Calculated properties

formula  space group  system  theory  remark  volume per atom [Å^3/atom]  observed
ZrPtS4  P2/m  -  MACE-MPA-0+D3(BJ) (machine-learned potential)  -  20.3  -
GeSiO4  C2  -1% biaxial strain in the (001) plane  DFT (LDA)  -  14.0  -
Cs3Sb  Fm-3m  at 2 GPa  PBE+D3  -  42.4  -
Bi2Se  P-3m1  +1.2% biaxial strain in the (10-10) plane  SevenNet-l3i5 (machine-learned potential)  -  32.8  -
Rb2O6IBr  R3m  under biaxial strain of +1% in the (10-10) plane  DFT (LDA)  -  16.9  -
MgHg2ZnO4  Pmmm  at a pressure of 8 GPa  DFT-PBE  -  12.3  -
Nb4AsP3  C2  +1% biaxial strain in the (010) plane  DFT-PBEsol  -  16.1  -
Pd2Ag7Cu3Sn4  Pm  -  PET-OMat-S (machine-learned potential)  -  17.7  -
Ge7C  P3m1  under biaxial strain of +0.8% in the (0001) plane  DFT-r2SCAN  -  20.4  -
InGaN2  P3m1  -1% uniaxial strain along [11-20]  DFT-PBEsol  -  13.3  -
AlBP2  Cm  -  PET-OMat-S (machine-learned potential)  -  17.6  -
ScZnTlC2  P-4m2  at a pressure of 15 GPa  DFT-PBE  -  14.6  -
tantalum pentoxide (Ta2O5)  Cmmm  -  MACE-MPA-0 (machine-learned potential)  -  14.2  Ta2O5 (Pmmm): volume = 12.73 Å³/atom (diffraction)
ordered In0.75Al0.25N  R3m  under biaxial strain of +0.8% in the (0001) plane  CHGNet 0.3.0+D3(BJ) (machine-learned potential)  -  14.4  -
ordered SnSe0.5Te0.5  Amm2  -  PBE+rVV10L  -  29.2  -
CoNiIn2  P4/mmm  under biaxial strain of -2.4% in the (001) plane  MACE-MPA-0 (machine-learned potential)  -  15.2  -
lanthanum scandate (LaScO3)  P6_3/mmc  -  PET-MAD-S 1.6 (machine-learned potential)  -  15.0  LaScO3 (Pnma): volume = 13.31 Å³/atom (diffraction)
Zr3SnO8  Pm-3m  -  SevenNet-l3i5 (machine-learned potential)  -  11.4  -
Ti2TaNbN4  P2/m  at a pressure of 12 GPa  PET-OMAD-S (machine-learned potential)  -  9.5  -
Sc2Ag5Al  R-3m  -  DFT-PBE  -  18.4  -
PdIn  Pm-3m  -  DFT-PBE  -  18.1  -
Au5CoSn6  P-3m1  -  DFT-r2SCAN  -  21.7  -
Nd2FeO4  I4/mmm  -  CHGNet 0.3.0 (machine-learned potential)  -  13.7  -
TiWAl6  P4/mmm  -  r2SCAN+SOC  -  15.1  -
In2GaAs3  Imm2  -  PBE+D3(BJ)  -  26.6  -
Hf2Zr2S3Se5  P3m1  under biaxial strain of +1% in the (0001) plane  PBE+D3(BJ)  -  23.7  -
Hf2NbN3  I4/mmm  -  PET-OMAD-S (machine-learned potential)  -  11.1  -
Ag3In4Sb  Pm  -  DFT-PBEsol  -  22.9  -
trigonal tellurium  P3_121  -  DFT-PBE  -  35.0  volume = 33.99 Å³/atom (diffraction)
MoPt2Si3  Pmc2_1  +2% uniaxial strain parallel to [100]  DFT-PBEsol  -  14.6  unstrained MoPt2Si3 (Pmc21): volume = 14.57 Å³/atom (293 K, diffraction)
ordered Zr0.5Ti0.5O2  P2/c  under biaxial strain of +2% in the (010) plane  DFT-PBEsol  -  13.0  -
fcc Fe  Fm-3m  -  CHGNet 0.3.0 (machine-learned potential)  not the ground state  10.7  volume = 11.89 Å³/atom (diffraction)